First-principles data

GaRuCa2N [P4/mmm, No. 123] by r²SCAN → DOS near E_F (about ±0.2 eV) 0.283 states/eV per atom
InPdRuMg [F-43m, No. 216], -0.8% (111) biaxial strain by optB88-vdW → volume 16.4 Å3/atom
V [Pm-3n] by r²SCAN → DOS near E_F (about ±0.2 eV) 1.110 states/eV per atom, ΔE vs. BCC 39.46 meV atom⁻¹
ordered TiS0.5Se1.5 [Pm, No. 6], ε = +3% along [100], all other strain components zero by r2SCAN+D3(BJ) → DOS near E_F (about ±0.2 eV) 0.186 states/eV per atom, strain-induced change in total energy 2.184 meV atom⁻¹, uniaxial stress (+ tensile, − compressive) 1.008 GPa
AlV2 [Cmcm, No. 63], under 3 GPa by PET-OMat-S (machine-learned potential) → volume 13.8 Å3/atom
B4NP3 [P3m1] by r2SCAN+rVV10 → hole effective mass (harmonic mean over directions) 0.339 mₑ
GaB2 [P6/mmm], on the lattice of AlB2 by r²SCAN → DOS near E_F (about ±0.2 eV) 0.126 states/eV per atom
h-BN, +1.5% strain applied along the [1-100] axis by rVV10 → volume 9.2 Å3/atom; vs experiment: unstrained BN (P63/mmc): volume 9.04 Å³/atom (diffraction)
Rb2TeO4 [I-42m, No. 121] by HSE12s → calculated E_g^dir 5.222 eV
Hf4SiC2As [P-6m2, No. 187], constrained to the Ti4SiC2As lattice by HSE → DOS near E_F (about ±0.2 eV) 0.244 states/eV per atom
ordered In0.75Ga0.25 [I4/mmm, No. 139] by BEEF-vdW → DOS near E_F (about ±0.2 eV) 0.513 states/eV per atom
NiNaCl3 [R-3, No. 148] by WC → net spin moment 0.40 μB/atom